DFT results

formula, symmetry, system, theory, remark, result, observed
RuLa2LiO6, "C2/m, #12", -, r²SCAN, not the ground state, E_f -2.7 eV atom⁻¹, -
SnInLaSr, "F-43m, #216", -, HSE06, -, E_f -0.6 eV atom⁻¹, -
Sc2HfTe4, Cmmm, -1% biaxial strain in the (001) plane, r2SCAN+SOC, -, electronic density of states near the Fermi level (within about 0.2 eV) 0.587 states/eV per atom, -
GaInMn6C2, "Fm-3m, #225", +1% uniaxial strain along [001], PET-OMat-S (machine-learned potential), -, strain energy 0.767 meV per atom; uniaxial stress (tension positive) 2.005 GPa, -
φ-AgIn2, I4/mcm, -3% biaxial strain in the (001) plane, r²SCAN, -, lowest zone-center optical phonon frequency (negative if imaginary) 45.79 1/cm, -
Zn2BN2Cl, "C2/c, #15", -, GGA-PBEsol, without LO-TO splitting, highest-frequency Γ mode without LO–TO splitting 1684 1/cm, -
Zn4HfCd, "P6/mmm, #191", -, r²SCAN, -, (ρλ)_c 11.61 10⁻¹⁶ Ω m², -
La3CuSnSe7, P63, -3% uniaxial strain along [11-20], r²SCAN, -, calculated E_gap 1.5 eV, -
AlZn2AgSe4, "I-42m, #121", -, GGA-PBEsol, doubtful, average ε_∞ 7.538; direction-averaged lattice contribution to the thermal conductivity at 300 K 3.644 W m⁻¹ K⁻¹; phonon thermal conductivity perpendicular to the c-axis at 300 K 3.761 W m⁻¹ K⁻¹; κ_L along the c axis at 300 K 3.409 W m⁻¹ K⁻¹; directionally averaged lattice thermal conductivity at 300 K without isotope scattering 3.692 W m⁻¹ K⁻¹; static refractive index n(0) averaged over directions 2.745, -
AlPtTa, "F-43m, #216", -, r²SCAN, -, CBM effective mass 0.18 m_0, -
PdCu4Sb, F-43m, -, r²SCAN, without LO-TO splitting, highest-frequency Γ mode without LO–TO splitting 326 1/cm, -
AlAg, "I41/amd, #141", -, GGA-PBEsol, doubtful, avg. Fermi velocity v_F 9.127 10⁵ m/s, -
FeMo2Mn, F-43m, -, HSE06, -, electronic density of states near the Fermi level (within about 0.2 eV) 0.702 states/eV per atom; spin polarization ratio near the Fermi energy -57.42 %; max. atomic spin moment m_s 4.019 μ_B, -
tetragonal bismuth oxide iodide, "P4/nmm, #129", -, LDA, -, calculated lowest direct band-gap energy E_dir 1.713 eV, "smallest direct gap 1.94 eV (298 K, optical absorption)"
PtTiCaSrO6, "I-4, #82", -, SCAN+rVV10, doubtful, CBM effective mass 0.43 m_0, -
PbTe (lead telluride), "P63/mmc, #194", -1.6% uniaxial strain along [11-20], LDA, doubtful: the smearing may have much effect on the result, lowest zone-center optical phonon frequency (negative if imaginary) 45.03 1/cm, -
Mo3NbHf, "R3m, #160", on the lattice of TaNbMo3, GGA-PBEsol, -, phonon contribution to the basal-plane electrical resistivity at 300 K 8.669 μΩ·cm; c-axis resistivity due to electron-phonon scattering at 300 K 10.83 μΩ·cm; electron-phonon interaction constant lambda 0.342; electron mean free path at 300 K 9.660 nm, -
Ga2Se2Te, "R-3m, #166", -, r2SCAN+rVV10, -, mean atomic volume 24 Å³/atom, Ga2Se2Te (I41md): volume 28.26 Å³/atom (diffraction)
AgCaAs, "I4/mmm, #139", on the lattice of CaLiAs, r²SCAN, -, calculated E_gap 0.0 eV, -
AlAuS2, "I4/mcm, #140", -, PET-OMat-S (machine-learned potential), -, mean atomic volume 20 Å³/atom, -
LaBa3, "Cmmm, #65", on the lattice of Ba3Sr, HSE06, -, electronic density of states near the Fermi level (within about 0.2 eV) 1.272 states/eV per atom; avg. Fermi velocity v_F 2.225 10⁵ m/s, -
IrNaCs2Cl6, "Fm-3m, #225", "+1.6% uniaxial strain along [110], other dimensions held", r²SCAN, -, lowest zone-center optical phonon frequency (negative if imaginary) 49.09 1/cm; average ε_∞ 3.042; static refractive index n(0) averaged over directions 1.744, -
Ni3In, P63/mmc, "-2.4% uniaxial strain along [1-100], other dimensions held", PET-OMat-S (machine-learned potential), -, strain energy 5.223 meV per atom; uniaxial stress (tension positive) -5.569 GPa, -
AlAuHf, "F-43m, #216", +0.5% biaxial strain in the (001) plane, r²SCAN, -, calculated density 10.96 g/cc; average nearest-neighbor distance ⟨d_NN⟩ 2.706 Å; shortest Al–neighbor distance in the first coordination shell 2.706 Å; longest Al–X distance (X = first-shell neighbor) 2.706 Å; (001) out-of-plane strain -0.484 %, -